crystal	space group	functional	cell volume per atom [A^3/atom]	lab value
Ba4PI4F	I222	r2SCAN+rVV10	40	-
TlCuFeSe₂	I-4m2	r²SCAN	22	-
Ba₄Fe₃TiO₁₂	Cm	r2SCANh	13	-
RbAg₃O₂	Cmme	r²SCAN	24	-
SrGe2	P-3m1	r²SCAN	25	volume = 25.11 Å³/atom (diffraction)
Rb2PtTe2	Immm	GGA-PBE	36	-
CsAgPo	Cmcm	GGA-PBE	48	-
ZnCr₂F₁₂	R-3	r2SCAN+U	12	-
CsAuI₂Br	I4/mmm	r2SCAN+rVV10	38	-
OsIn₂Ga	P4₂/mnm	GGA-PBE	22	-
defect chalcopyrite magnesium gallium selenide	-	HSEsol	25	-
alpha-quartz BeF2	P3121	GGA-PBEsol	11	volume = 11.21 Å³/atom (100 K, diffraction)
Y2Rh3B3C2	P4/nmm	r2SCAN+rVV10	13	-
SnI2	Pnma	r2SCAN+rVV10	40	-
TlCr₂F₇	Imma	r2SCAN+U	15	-
Ni₂TiS₃	P-3m1	r2SCAN+rVV10	16	-
TiCrP	P-62m	r²SCAN	13	volume = 12.96 Å³/atom (diffraction)
HfO2	P-62m	GGA-PBE	10	HfO2 (P21/c): volume = 11.53 Å³/atom (diffraction)
ReOs₂	Pnma	r²SCAN	14	-
TlRhSnBr₆	P3	vdW-DF-cx	29	-
Sc₂MgGa₂	P4/mbm	GGA-PBE	20	volume = 20.07 Å³/atom (293 K, diffraction)
LiAlVO₃	C2/m	r²SCAN	9	-
Y₃Cu₃As₄	R-3m	r2SCAN+rVV10	19	-
LaCuMgS₃	Cmcm	HSEsol	19	-
MgVCo₂	Fm-3m	r²SCAN	12	-
Al2Ta4O13	C2/m	GGA-PBE	13	-
TlAgHgTeSe	Pnma	GGA-PBEsol	28	-
SbNH₃Cl₇	P1	r2SCAN+D4	21	-
EuCo₂P₂	I4/mmm	r²SCAN	15	-
Si₇B₆O₂₃	R3	r²SCAN	14	-
Ba₂Au₂BiSb	P-6m2	r²SCAN	32	-
HfPdGe	P2₁/m	r²SCAN	17	-